Calculated properties

tetragonal Sc2InN3 [I4/mmm] by GW (G0W0@PBE) → calculated lowest direct band-gap energy E_dir 1.503 eV
monoclinic CuP2 [P21/c], (010) biaxial strain, ε = +1% by DFT-PBE → V/N 16.5 A^3/atom [measured: unstrained CuP2 (P21/c): volume = 16.14 Å³/atom (diffraction)]
cubic Li6CdCl8 [Fm-3m] by DFT-PBE → ΔE_f -1.68 eV/atom
rhombohedral LiInO2 [R-3m], -0.75% uniaxial strain parallel to [0001] by PET-OMAD-S (machine-learned potential) → lowest zone-centre optic mode frequency (negative when imaginary) 136.3 cm^-1
AlB2N2P [Cm] by DFT (LDA) → bulk modulus K 90 GPa
tetragonal CaLiSi [P4/nmm] by DFT-PBEsol (remark: doubtful) → lattice parameter c 7.737 Å
rhombohedral ordered Sn0.125Si0.875C [R3m] by PET-OMat-S+D3(BJ) (machine-learned potential) → c44 141.8 GPa
hexagonal K5LiSe3 [P-62m] by MS2 (remark: doubtful) → directionally averaged hole effective mass (harmonic mean) 2.446 m0
tetragonal HfTa [I41/amd] by MACE-MPA-0 (machine-learned potential) (remark: doubtful: it relaxed to a cell whose proportions differ from the given one's by over 8%) → total energy with respect to the Cmmm-ordered phase -3.739 meV/atom
monoclinic MgCdZnO3 [Cm], (001) biaxial strain, ε_∥ = +3%, ε_⊥ = 0 by DFT-PBE (remark: doubtful) → strain energy per atom 16.14 meV/atom
hexagonal ordered Hg0.75Cd0.25 [P63/mmc] by revPBE+D3(BJ) (remark: doubtful) → D(E) averaged from about 0.2 eV below to about 0.2 eV above E_F 0.314 states/eV per atom
orthorhombic ordered Hf0.5Ti0.5O2 [Pmmn], at 8 GPa by DFT-PBEsol (remark: doubtful) → directionally averaged hole effective mass (harmonic mean) 1.048 m0
cubic ordered Mg0.75Zn0.25O [Pm-3m], -1.2% uniaxial strain parallel to [111] by DFT-PBEsol → unit-cell edge length a 4.218 Å, mass per unit volume 4.477 g/cm^3, average nearest-neighbour interatomic distance 2.109 Å, shortest O nearest-neighbour distance 2.109 Å, maximum distance from O to its first-shell neighbors 2.109 Å, strain averaged over the two transverse directions 0.243 %
Mg2Cd4Se3Te3 [P3m1], at 6 GPa by DFT-PBEsol → V/N 27.6 A^3/atom
rhombohedral ordered LiTa0.5Nb0.5O3 [R-3], (0001) biaxial strain, ε = -1.2% by MACE-MPA-0 (machine-learned potential) → V/N 10.9 A^3/atom
tetragonal Cd4CCl4 [I4/mmm] by HSE06@PBE → calculated band gap 1.37 eV